Calculated properties

LiPd2Sb (Fm-3m) by r²SCAN -> energy of formation -0.6 eV per atom
Pt2Ge (I4/mmm) by r²SCAN -> energy of formation -0.4 eV per atom
2H-molybdenum disulfide (P6_3/mmc, #194) by r²SCAN+rVV10 -> volume 18 Å³ per atom [experiment: volume = 17.86 Å³/atom (diffraction)]
monoclinic Cd3(SeO3)2(SeO4) (P2_1, #4) by an independent-particle absorption spectrum (r²SCAN, shifted to HSE06's gap) -> birefringence at 589 nm 0.088, refractive index at 589 nm 1.90, calculated height of the onset of absorption above the band gap 0.16 eV
rhombohedral silver niobate (AgNbO3) (R-3, #148) by r²SCAN -> density 6.12 g/cm³, cohesive energy 5.65 eV/atom [experiment: AgNbO3 (phase not stated): density = 6.8 g/cm³ (theoretical (X-ray) density)]
NbMoSeS2 (P-1) by r²SCAN -> share of sunlight that a flat surface absorbs 60 %, plasmonic quality −ε1/ε2 at 633 nm 0.00, reflectance at 633 nm 39 %, transmittance of daylight through a film 10 nm thick 35 %, contrast of the reflectance between polarisations at 633 nm 4 points, ratio of the second-greatest to the greatest of the three principal plasma energies 0.89
tetragonal CaScO2 (I4_1/amd, #141) by r²SCAN, from the optical spectrum -> plasma energy of the free electrons 4.95 eV
Heusler Ru2TiGa (Fm-3m, #225) by r²SCAN -> energy of formation -0.7 eV per atom
cubic rubidium hexaiodoplatinate (Rb2PtI6) (Fm-3m, #225) by G0W0@r²SCAN -> least direct gap by G0W0 from r2SCAN 1.76 eV, excess of the least direct gap over the band gap by G0W0 from r2SCAN 0.00 eV [experiment: optical gap = 1.33 eV (powder)]
tetragonal YAgSe2 (P-42_1m, #113) by r²SCAN -> hole mass in the heaviest direction 0.60 mₑ, holes' distance to the next band at their edge 0.53 eV, electrons' least distance to the next band, among the states near their edge 0.24 eV, holes' least distance to the next band, among the states near their edge 0.39 eV
monoclinic RbTl2Cr3O12 (C2/m, #12) by r²SCAN+rVV10 (remark: without LO-TO splitting) -> top optical phonon 1022 cm⁻¹
monoclinic Zn2VO3(IO4) (Pc, #7) by HSE -> calculated band gap 4.2 eV